DFT results

1. ZnTe in F-43m: r2SCAN+rVV10 volume 28 A^3/atom; vs expt.: volume = 28.22 Å³/atom (diffraction)
2. SiO2 in Cmc2_1: r2SCAN+rVV10 volume 17 A^3/atom; vs expt.: volume = 16.90 Å³/atom (150 K, diffraction)
3. AlPd2Lu in Fm-3m: r²SCAN volume 17 A^3/atom
4. BaAl2O4 in Cm: PBEsol volume 16 A^3/atom; vs expt.: BaAl2O4 (P6322): volume = 14.82 Å³/atom (diffraction)
5. alpha-MnS in Fm-3m: r²SCAN volume 17 A^3/atom; vs expt.: volume = 17.82 Å³/atom (diffraction)
6. BeLiBO3 in P6_3/m: r²SCAN volume 8 A^3/atom; vs expt.: BeLiBO3 (P-1): volume = 8.54 Å³/atom (293 K, diffraction)
7. SnCu2BaSe4 in I222: r²SCAN volume 28 A^3/atom; vs expt.: SnCu2BaSe4 (Ama2): volume = 26.37 Å³/atom (298 K, diffraction)
8. ReNi4 in I4/m: PBE volume 12 A^3/atom
9. Co2Fe3Th in P6/mmm: r²SCAN volume 15 A^3/atom
10. TcReTi in Cmcm: PBEsol volume 15 A^3/atom
11. Tl3BH4Br2 in P3m1: r2SCAN+rVV10 volume 22 A^3/atom
12. AlTlS2 in C2/c: r2SCAN+rVV10 volume 25 A^3/atom
13. Li3(N3)Br2 in C2: r²SCAN volume 18 A^3/atom
14. Ga2NiCa in Cmcm: r²SCAN volume 19 A^3/atom; vs expt.: volume = 18.29 Å³/atom (293 K, diffraction)
15. kaolinite Al2Si2O9H4: r2SCAN+rVV10 volume 10 A^3/atom; vs expt.: volume = 9.67 Å³/atom (2 K, diffraction)
16. La3Li5 in P4/mmm: r²SCAN volume 27 A^3/atom
17. WLiO2N in Cc: r2SCAN+rVV10 volume 10 A^3/atom
18. Cs2HfF6 in P-3m1: r²SCAN volume 20 A^3/atom; vs expt.: volume = 19.65 Å³/atom (diffraction)
19. NbSrO3F in Cmc2_1: PBEsol volume 14 A^3/atom
20. Re2Sc5C7 in Cmmm: r2SCAN+rVV10 volume 12 A^3/atom
21. NiCeAsN in P4/nmm: r²SCAN volume 16 A^3/atom
22. Ti2O2F in I4/mmm: r²SCAN volume 10 A^3/atom
23. NbKO2 in P-6m2: rev-vdW-DF2 volume 13 A^3/atom
24. Sb2SeI in P-3m1: rev-vdW-DF2 volume 33 A^3/atom
25. MoSc2C2N in P6_3/mmc: PBEsol volume 11 A^3/atom
26. Cu4PtSc in F-43m: r²SCAN volume 13 A^3/atom
27. GaRuY5 in P-1: r²SCAN volume 27 A^3/atom
28. HgBaSe2 in Cmc2_1: vdW-DF-cx volume 30 A^3/atom; vs expt.: HgBaSe2 (Pmc21): volume = 30.76 Å³/atom (153 K, diffraction)
29. CrHgO4 in Imma, spin-unpolarized: r2SCAN+rVV10 volume 14 A^3/atom
30. Ca3Y5Cu2Zn2 in Pm: r²SCAN volume 27 A^3/atom
31. HgMg2Ca2 in I4/mmm: r²SCAN volume 28 A^3/atom
32. ZnCs4SbCl3 in Pmn2_1: HSE06 volume 42 A^3/atom